Calculated properties

Within AM05, KPb2PF2 [P-6m2] (at 2 GPa) is found to have a calculated minimum direct band gap of 1.076 eV.
PbGe2Se3 [Immm] was studied in HSE, where its calculated minimum direct band gap equals 0.198 eV.
Within GW (G0W0 from PBE), O5 Sb1 Ta1 [Pm] is found to have a calculated minimum direct band gap of 4.065 eV.
Within GGA-PBE, HfGeO4 [Pnc2] is found to have a calculated minimum direct band gap of 3.035 eV.
diniobium pentoxide [Pmm2] was studied in HSE06@PBE, where its calculated minimum direct band gap equals 3.967 eV. Experimentally, Nb2O5 (orthorhombic, Pbam) has a band gap of 3.5 eV.
3C-SiC [F-43m] was studied in HSE, where its calculated minimum direct band gap equals 5.756 eV. When SiC (F-43m) is measured, the smallest direct gap is 5.8 eV (3C, X5v-X1c critical point transition, assigned with band calculation, reflectivity).
Within HSE06@PBE, Ge1 In2 O6 Zn1 [R-3] is found to have a calculated minimum direct band gap of 2.775 eV.
Within r2SCAN0, Al3 As2 P1 [Imm2] (cell parameters taken from Ga3PAs2) is found to have a calculated minimum direct band gap of 3.143 eV.
Within r²SCAN, ordered Cd0.5Zn0.5Se [P3m1] is found to have a calculated minimum direct band gap of 1.252 eV. In the lab, Cd0.5Zn0.5Se (alloy, F-43m) shows a band gap of 2.1 eV (experimental value quoted from Adachi's 2009 compilation).
Within HSE06@PBE, antifluorite dirubidium sulfide [Fm-3m] (under an applied pressure of 6 GPa) is found to have a calculated minimum direct band gap of 4.114 eV.
ordered MoSe0.5Te1.5 [P3m1] (+1.5% equibiaxial strain in (0001)) was studied in HSE06@PBE, where its calculated minimum direct band gap equals 1.303 eV.
Al2SnO5 [Cmcm] was studied in GGA-PBEsol, where its calculated minimum direct band gap equals 3.328 eV.